First-principles data

Crystal & Space group & System & Theory & Result & experimental value \\
\hline
TaMo3N4 & P-6m2 & - & PBE & density of states within about 0.2 eV of the Fermi level 0.331 states/eV per atom & - \\
AgAlCu$_2$ & P$\bar{6}$m2, #187 & - & PBEsol & density of states within about 0.2 eV of the Fermi level 0.354 states/eV per atom; mean Fermi velocity 9.276 10⁵ m/s; Drude plasma energy (mean over directions) 8.101 eV; Drude plasma energy (in the basal plane) 8.417 eV; Drude plasma energy (along c) 7.430 eV; resistivity times mean free path, ρλ (mean over directions) 8.132 10⁻¹⁶ Ω m² & - \\
TaInS2 & P-6m2 & - & PBE & density of states within about 0.2 eV of the Fermi level 0.376 states/eV per atom; mean Fermi velocity 4.896 10⁵ m/s & - \\
WC-type NbN & P-6m2 & -1% biaxial strain in the (11-20) plane & LDA (VWN) & density of states within about 0.2 eV of the Fermi level 0.125 states/eV per atom & - \\
Mo$_2$PtRh & P4mm, #99 & - & PBEsol & density of states within about 0.2 eV of the Fermi level 0.639 states/eV per atom; mean Fermi velocity 4.863 10⁵ m/s; shear modulus (Hill average) 103.2 GPa; Young's modulus (Hill average) 276.0 GPa; elastic constant C11 521.7 GPa; elastic constant C12 106.0 GPa & - \\
Ti & Fm$\bar{3}$m, #225 & under 12 GPa pressure & PBEsol & density of states within about 0.2 eV of the Fermi level 1.472 states/eV per atom; mean Fermi velocity 3.999 10⁵ m/s; Drude plasma energy (mean over directions) 6.675 eV; resistivity times mean free path, ρλ (mean over directions) 4.789 10⁻¹⁶ Ω m² & Ti (P63/mmc) at ambient pressure: plasma energy = 2.52 eV (Drude fit by eye to infrared optical constants) \\
C$_3$HfZr$_2$ & I4/mmm, #139 & - & r²SCAN & density of states within about 0.2 eV of the Fermi level 0.119 states/eV per atom & - \\
Ag$_2$CuTi & P3m1, #156 & - & PBEsol & density of states within about 0.2 eV of the Fermi level 0.562 states/eV per atom; mean Fermi velocity 4.489 10⁵ m/s; shear modulus (Hill average) 31.17 GPa; Young's modulus (Hill average) 86.31 GPa; elastic constant C11 163.6 GPa; elastic constant C12 116.4 GPa & - \\